Simulation summary

B2 P1 Sb1 (No. 26) by DFT-PBEsol -> computed smallest direct gap 0.444 eV
Co3 Mn1 Pd2 (No. 12) by PBEsol+DMFT -> largest lasting magnetic moment of any d shell in the paramagnetic regime 3.805 Bohr magnetons, maximum equal-time d-shell moment 3.914 Bohr magnetons
In1 Y2 Zn1 (No. 38) by DFT-PBEsol -> formation enthalpy -0.4 eV atom⁻¹
C₆H₄Br₂O₂Se (No. 7), external pressure of 2 GPa by r²SCAN+D3(BJ)-ATM (remark: doubtful) -> electron band mass 1.00 m_e
Ni1 O4 Y2 (No. 139) by DFT-PBEsol -> formation enthalpy -2.6 eV atom⁻¹
Ba2ZnO3 (P-3m1) by DFT (LDA) -> mean atomic volume 16 Å^3/atom [measured: Ba2ZnO3 (C2/c): volume 17.36 Å³/atom (diffraction)]
Ga4TaNb3O16 (C2), -1.2% uniaxial strain along [001] by DFT-r2SCAN (remark: doubtful) -> hole effective mass (harmonic mean over directions) 2.079 m_e
O8 Si2 Sn1 Zr1 (No. 82), (001) in-plane biaxial strain of +3% by DFT-r2SCAN -> electron band mass 0.51 m_e
Al1 In1 Pt1 (No. 129), under uniaxial strain of +1.5% in the [100] direction by rev-vdW-DF2 -> mean density of states in a window of roughly ±0.2 eV centred on EF 0.395 states/eV per atom, E(ε) − E(0) 1.413 meV per atom, axial stress under uniaxial loading (tensile positive) 1.405 GPa
calcium silicon nitride (No. 122) by MACE-MPA-0 (machine-learned potential) -> lowest Γ-point phonon frequency excluding acoustic modes (imaginary reported as negative) 128.8 cm^-1
Au1 Co1 Na2 O4 (No. 6), (100) in-plane biaxial strain of +2% by DFT-HSE06 -> computed Eg 3.6 eV
PdPt5 (C2/m) by MS-PBEl -> mean density of states in a window of roughly ±0.2 eV centred on EF 1.734 states/eV per atom
NiFe (P42/mmc), started as Pmmm by MS-B86bl -> magnetic moment 1.7 μ_B/atom [measured: Fe0.5Ni0.5 (alloy, Fm-3m): saturation moment per atom 1.65 μB (magnetisation)]
Ga8 Pb1 (No. 139), lattice fixed to that of Al₈Pb by DFT-HSE06 -> mean density of states in a window of roughly ±0.2 eV centred on EF 0.348 states/eV per atom
AlNbF8 (Amm2) by DFT-HSE06 -> computed Eg 6.4 eV
Ag1 S1 Sc1 Te1 (No. 24) by DFT-PBEsol (remark: without LO-TO splitting) -> ω_max(Γ) 336 cm^-1